DFT results

Q: What does r2SCAN meta-GGA give for CuPt4Eu (#187)?
A: The volume is 18 Å³/atom.

Task: estimate the r2SCAN meta-GGA result for FeLiK2H6 (#225).
Answer: volume 11 Å³/atom

Task: estimate the HSEsol result for ZnSr2O2Cl2 (#139).
Answer: volume 17 Å³/atom

Task: estimate the r2SCAN+rVV10 result for La2CCl2 (#166).
Answer: volume 26 Å³/atom

In experiments on HgCuSBr (Pmma), the volume is 23.77 Å³/atom (diffraction).
Task: estimate the r2SCAN+rVV10 result for HgCuSBr (#51).
Answer: volume 23 Å³/atom

Q: What does rev-vdW-DF2 give for TlPO2F2 (#2)?
A: The volume is 17 Å³/atom.

Task: estimate the r2SCAN meta-GGA result for K2NaCoI6 (Fm-3m) (no spin).
Answer: volume 38 Å³/atom

Task: estimate the r2SCAN+U result for MoCuF8 (#90).
Answer: volume 18 Å³/atom

Q: What does r2SCAN meta-GGA give for NiTh3As6 (#129)?
A: The volume is 22 Å³/atom.

Task: estimate the r2SCAN meta-GGA result for KLa2OsO6 (P21/c).
Answer: volume 15 Å³/atom

Task: estimate the r2SCAN meta-GGA result for Fe3CuSr4O12 (#229).
Answer: volume 11 Å³/atom

Task: estimate the r2SCAN+rVV10 result for HgGeF6 (#148).
Answer: volume 13 Å³/atom

Q: What does r2SCAN meta-GGA give for BeNaH3 (#33)?
A: The volume is 10 Å³/atom.

Task: estimate the r2SCAN meta-GGA result for double perovskite Cs2AgInF6 (Fm-3m).
Answer: volume 19 Å³/atom

Q: What does r2SCAN meta-GGA give for Mg3YN3 (#166)?
A: The volume is 13 Å³/atom.

Measurements on MnSnO3 (R-3) find a volume of 12.02 Å³/atom (diffraction).
Task: estimate the DFT (PBE) result for ilmenite-type MnSnO3 (R-3).
Answer: volume 12 Å³/atom

Q: What does r2SCAN meta-GGA give for GaNd5Sb3 (#193)?
A: The volume is 29 Å³/atom.

Q: What does r2SCAN meta-GGA give for HfMnP (Pnma)?
A: The volume is 14 Å³/atom.

Task: estimate the r2SCAN meta-GGA result for Pd7Na4As6 (#229).
Answer: volume 17 Å³/atom

Task: estimate the r2SCAN meta-GGA result for Lu2S3 (#167).
Answer: volume 24 Å³/atom

Q: What does r2SCAN meta-GGA give for WMg3N4 (#31)?
A: The volume is 13 Å³/atom.

Q: What does r2SCAN meta-GGA give for LiOsMoO6 (P-421m)?
A: The volume is 11 Å³/atom.

Task: estimate the r2SCAN meta-GGA result for ordered FeTe0.5Se1.5 (#6).
Answer: volume 18 Å³/atom

Q: What does DFT (PBE) give for HfEu2O4 (#14)?
A: The volume is 15 Å³/atom.